DFT results

r2SCAN meta-GGA run on ordered Si₀.₅Ge₀.₅ [P3m1, trigonal], P = 6 GPa finished: lowest q = 0 optical phonon frequency ν_opt (minus sign if imaginary) = 60.36 cm-1
HSE06 hybrid DFT run on CuPtLa₂ [Amm2, orthorhombic], -2.4% isotropic strain within the (100) plane finished: cell volume per atom = 25 Å³ per atom
PBEsol+DMFT run on Fe7Pd [Im-3m] finished: maximum dynamically screened moment of a d shell in the paramagnetic state = 2.320 μB, maximum equal-time d-shell moment = 2.631 μB
rVV10 run on Ti₂ZrS₂Se₄ [P3m1, trigonal] finished: electronic density of states near the Fermi level (within about 0.2 eV) = 0.220 states/eV per atom, modulus of rigidity (Hill average) = 23.22 GPa, VRH Young's modulus = 57.73 GPa, elastic constant C11 = 112.4 GPa, elastic constant C12 = 26.78 GPa, elastic constant C13 = 13.28 GPa
DFT (PBEsol) run on iron dicarbide [Cmmm, orthorhombic], in the unit cell of FeB₂ finished: total magnetic moment per atom = 0.2 Bohr magnetons per atom
HSE06 hybrid DFT run on polonium dioxide [Fm3̄m, cubic], +3% isotropic strain within the (001) plane (remark: without LO-TO splitting) finished: highest Γ-point phonon frequency = 483 cm-1
HSE06 hybrid DFT run on In₄Zn₄Sr₃Ba [Pm, monoclinic] finished: heat of formation = -0.4 eV/atom
DFT (PBEsol) run on magnesium orthosilicate [I4̄2d, tetragonal] finished: lowest q = 0 optical phonon frequency ν_opt (minus sign if imaginary) = 123.0 cm-1, direction-averaged lattice contribution to the thermal conductivity at 300 K = 7.245 W m-1 K-1, phonon thermal conductivity κ_ph in the plane normal to c at 300 K = 7.369 W m-1 K-1, c-axis lattice thermal conductivity at 300 K = 6.997 W m-1 K-1, mean phonon thermal conductivity κ_ph at 300 K, excluding phonon-isotope scattering = 7.302 W m-1 K-1 [measured: Mg2SiO4 (forsterite, Pnma): thermal conductivity 5.12 W/(m K) (average over directions), thermal conductivity 3.3 W/(m K) (ceramic), thermal conductivity 3 W/(m K) (ceramic, 298 K)]
r2SCAN meta-GGA run on infinite-layer CuCaO₂, +1.6% isotropic strain within the (110) plane finished: electron-phonon resistivity at 300 K = 7 μΩ·cm
HSE06 hybrid DFT run on ZnBa₂O₂Cl₂ [C2/m, monoclinic] finished: calculated bandgap energy = 5.5 eV
PET-OMAD-S (machine-learned potential) run on PbCu₂Mg₃ [P4/mmm, tetragonal] finished: lowest q = 0 optical phonon frequency ν_opt (minus sign if imaginary) = 46.67 cm-1
DFT-LDA run on marcasite iron disulfide, P = 4 GPa finished: cell volume per atom = 12 Å³ per atom [measured: FeS2 (Pnnm) at ambient pressure: volume 13.61 Å³/atom (diffraction)]